| compound | symmetry | case | functional | remark | result | experiment |
|---|---|---|---|---|---|---|
| BiAlO3 | R3m | +1.5% uniaxial strain along [11-20], other dimensions held | PBEsol | - | calculated smallest direct gap 2.857 eV | - |
| dhcp Al | - | - | r2SCAN | - | volume 15.9 Å³ per atom | Al (Fm-3m): volume 16.60 Å³/atom (diffraction) |
| AgAlSeTe | Cc | -2.4% biaxial strain in the (001) plane | PBE | - | longest distance from Ag to its first shell of neighbours 2.778 Å; strain normal to the (001) plane 3.208 % | - |
| niobium bromide NbBr5 | I4/m | - | PBE+D3(BJ) | doubtful | hole mass (harmonic mean over directions) 1.911 m_e | - |
| hafnium tin oxide HfSn3O8 | C222 | -2.25% biaxial strain in the (001) plane, other dimensions held | rev-vdW-DF2 | - | calculated band gap 2.79 eV | - |
| Ge1 S1 Se1 | - | two-dimensional structure, -2.4% uniaxial strain in its plane, at right angles to a shortest lattice vector | PBE | - | mean distance to the nearest neighbour 2.457 Å; height between the outermost atoms 2.927 Å; shortest distance from Se to its first shell of neighbours 2.534 Å; longest distance from Se to its first shell of neighbours 2.558 Å; transverse strain in the plane 0.912 % | - |
| As1 In5 P4 | R3m | +6.75% shear strain between [0001] and [1-100] | r2SCAN | - | electron effective mass 0.06 electron masses | - |
| L12 LaPb3 | - | +1% biaxial strain in the (001) plane | LDA | doubtful | mean Fermi velocity 5.223 10⁵ m/s | - |
| F2 In1 N2 Ta1 | P-4m2 | - | rev-vdW-DF2 | doubtful: it includes the strain energy of another functional's geometry | formation energy -1.45 eV per atom | - |
| Ru-Mn-Al compound RuMnAl2 | P4/mmm | - | PBEsol | - | density 6.681 g/cm³; mean distance to the nearest neighbour 2.553 Å; lattice constant a 2.965 Å; lattice constant c 5.937 Å; mean distance from the Mn site to its 8 nearest neighbours 2.601 Å | - |
| MgZnSe2 | P3m1 | - | PBE | - | bulk modulus 50 GPa | - |
| Mg2ScNbO6 | P4/mmm | - | SevenNet-l3i5 (machine-learned potential) | without LO-TO splitting | highest zone-center phonon 793 cm⁻¹ | - |
| Ga2 P1 Sb1 | P3m1 | on the lattice of In2PSb | PBE | - | density of states within about 0.2 eV of the Fermi level 0.108 states/eV per atom; shear modulus (Hill average) 22.59 GPa; Young's modulus (Hill average) 45.82 GPa; elastic constant C11 46.08 GPa; elastic constant C12 3.71 GPa; elastic constant C13 -3.24 GPa | - |
| antifluorite Na2Se | - | +1% uniaxial strain along [001] | PBE | - | calculated band gap 2.00 eV | - |
| wurtzite ZnS | - | +1.5% uniaxial strain along [0001] | PBEsol | - | energy relative to the unstrained cell 1.540 meV/atom; uniaxial stress, positive in tension 1.909 GPa | - |
| Co-Au-In compound Co7AuIn4 | P2/m | - | PBEsol | - | formation energy 0.18 eV per atom | - |